Calculated properties

According to r²SCAN, Fe2Co3Ga [P-3m1] has a maximum magnetic moment on an individual atom of 3.04 Bohr magnetons, a saturation magnetic polarisation J_s of 1.70 T, an abs(P(E_F)) of 68 % and a magnetic energy difference ΔE = E_other − E_FM (lowest-energy other order) of 107.9 meV per magnetic atom.

According to r²SCAN, Ti3MoN4 [Pm-3m] has a V/N of 9.6 Å³/atom.

At the r²SCAN level, LuPdGa [P-62m] shows a crystal density of 10.56 g cm⁻³, a formation energy with respect to competing phases of 57 meV atom⁻¹, a cohesive energy per atom of 4.62 eV/atom and a D(E_F) of 0.44 per eV per atom.

According to r²SCAN, Hf4NbC5 [R-3m] has a calculated energy gap of 0.00 eV.

In the lab, MoGe2 (I4/mmm) shows a density of 8.91 g/cm³ (β, MoSi2 type, calculated from X-ray cell). At the r²SCAN level, beta-molybdenum digermanide [I4/mmm] shows a crystal density of 8.88 g cm⁻³, a formation energy with respect to competing phases of 47 meV atom⁻¹, a cohesive energy per atom of 4.56 eV/atom and a D(E_F) of 0.12 per eV per atom.

At the r2SCAN+U level, LaCuO3 [Pm-3m] shows a heat of formation of -2.25 eV/atom.

According to r²SCAN, Zr3Pd4Sb4 [I-42m] has a V/N of 22.9 Å³/atom.

According to AFQMC on cohesion (with the RPA's size correction), zircon-type YAsO4 [I41/amd] has an auxiliary-field QMC cohesive energy E_coh of 5.77 eV/atom and a correlation share of E_coh of 38 %.

At the G0W0 with the Bethe-Salpeter equation (from r2SCAN) level, BaAl4S7 [Pmn21] (remark: estimated for the indirect exciton, with the direct one at 4.85 eV) shows a calculated G0W0+BSE optical gap of 4.66 eV.

At the r2SCAN+rVV10 level, KAg2Cl3 [P-3m1] shows a rigidity modulus of 9 GPa and a tensile modulus of 26 GPa.

According to HSE, Bi13O20 [I23] has a calculated energy gap of 1.51 eV.

According to HSE, SrMn4O8 [C2/m] has a heat of formation of -2.01 eV/atom.

At the r²SCAN level, Ta3BeB3 [Cmcm] shows a calculated energy gap of 0.00 eV.

At the G0W0@r2SCAN (with r2SCAN's spin-orbit coupling added) level, CdIn4Sb4S [Cm] shows a calculated G0W0+SOC direct band gap of 0.18 eV and a calculated G₀W₀+SOC gap difference E_g(direct) − E_g(fundamental) of 0.00 eV.

At the r²SCAN level, TaVAl [Imma] shows a rigidity modulus of 109 GPa and a tensile modulus of 270 GPa.

At the r²SCAN level, the (010) face of Fe2Co3Al [Cmmm] shows a specific surface energy of 2.41 J/m².

At the r²SCAN level, Ti5Sn3O [P63/mcm] shows a bulk modulus B_0 of 129 GPa.

At the HSE06+MBD-FI (on r2SCAN+rVV10's structures) level, Bi2MnTe4 (manganese bismuth telluride) [R-3m] (scheme: MBD-FI, parts: layers) shows an exfoliation energy at the HSE06+MBD-FI level of 14.9 meV/Å^2.

According to PBEsol+DMFT at 600 K with a fixed double counting, Heusler Co2TiGe has a magnetic-ion contribution to the states at the poorer edge of the DMFT gap (0 if there is no gap or a wide band sets it) of 0.00 %.

At the r²SCAN level, MgMn8Si10O30 [P1] shows a calculated energy gap of 0.00 eV.

Experimentally, C (Fd-3m) has a volume of 5.67 Å³/atom (293 K, diffraction). According to r2SCAN+rVV10, cubic diamond (carbon) has a V/N of 5.6 Å³/atom.

According to r2SCAN+rVV10, Sc2SnC MAX phase has a magnetization M of 0.00 μB per atom.

At the r2SCAN+DMFT at 600 K, paramagnetic level, Li3Ca2Ni3N3 [P-62m] shows an instantaneous local moment (DFT+DMFT) of 0.971 Bohr magnetons and an E_g (DMFT, paramagnetic) of 0.0 eV.

At the the RPA on formation and cohesion (on r2SCAN's orbitals) level, rhombohedral copper scandium oxide shows an atomisation energy per atom within the random phase approximation (RPA) of 5.66 eV/atom and an energy of formation from the elements within the RPA of -2.63 eV/atom.